Simulation summary

crystal & symmetry & case & theory & result & experiment \\
\hline
Al$_2$InGaN$_4$ & C2/m & +1.5% [001] uniaxial strain & DFT-HSE06 & calculated direct gap E$_g$,dir 3.592 eV; strain energy 2.130 meV per atom; uniaxial stress (tension positive) 4.563 GPa & - \\
Ti3Pt2NiSi3 & P3m1 & -2% uniaxial strain along [11-20] & B3PW91 & calculated direct gap E$_g$,dir 2.194 eV & - \\
Cs2SnClBr5 & I4mm & - & DFT-PBEsol & calculated direct gap E$_g$,dir 1.349 eV & - \\
α-Al$_4$SiC$_4$ & - & -3% (0001) biaxial strain, out-of-plane dimension fixed & CAM-B3LYP & calculated direct gap E$_g$,dir 5.947 eV & unstrained Al4SiC4 (hexagonal wurtzite-type Al4SiC4, P63mc): smallest direct gap 3.2 eV (phase modulated spectroscopic ellipsometry) \\
β-Li$_3$N & P6$_3$/mmc & - & DFT-HSE06 & calculated direct gap E$_g$,dir 3.368 eV; m$_h$* (harmonic average over directions) 1.105 mₑ & - \\
Al$_5$InP$_2$Sb$_4$ & Cm & - & HSEsol & calculated direct gap E$_g$,dir 0.936 eV & - \\
TaAuF$_6$ & P4$_2$/mcm & lattice fixed to that of AgTaF$_6$ & DFT-HSE06 & calculated direct gap E$_g$,dir 3.708 eV; arithmetic mean of the Voigt and Reuss shear moduli 2.92 GPa; E$_{VRH}$ 8.53 GPa; elastic stiffness c11 44.45 GPa; elastic stiffness c12 31.88 GPa; elastic stiffness c13 27.17 GPa & - \\
In$_3$Sc$_4$N$_7$ & I4/mmm & - & DFT-HSE06 & calculated direct gap E$_g$,dir 1.672 eV & - \\
NbS$_2$H & R3m & - & HSE12s+SOC & calculated direct gap E$_g$,dir 2.762 eV & - \\
alpha-Cu$_2$BaSe$_2$ & - & +3% biaxial strain parallel to (001) & M06-HF & calculated direct gap E$_g$,dir 7.055 eV; median optical excitation energy 11.52 eV & Cu2BaSe2 (Pnma): optical gap 1.8 eV (roughly, at room temperature, by optical transmission and diffuse reflectance, on a polycrystal) \\
Cs2TlRhCl6 & Fm-3m & - & vdW-DF2 & calculated direct gap E$_g$,dir 1.454 eV & - \\
Mg$_2$Si$_2$SbPAs$_2$ & P1 & - & DFT-HSE06 & calculated direct gap E$_g$,dir 1.497 eV & - \\
KAgHgS2 & C2/m & -1.5% biaxial strain in the (010) plane & DFT (LDA) & calculated direct gap E$_g$,dir 0.329 eV & - \\
GaBaBO$_4$ & Pnma & lattice fixed to that of PbGaBO$_4$ & DFT-HSE06 & calculated direct gap E$_g$,dir 5.232 eV & - \\
CuAgAs2O4 & P1 & - & evGW0@PBEsol & calculated direct gap E$_g$,dir 3.836 eV & - \\
C$_6$H$_3$F$_3$ & C2/c & - & HSE06+D3 & calculated direct gap E$_g$,dir 5.774 eV & - \\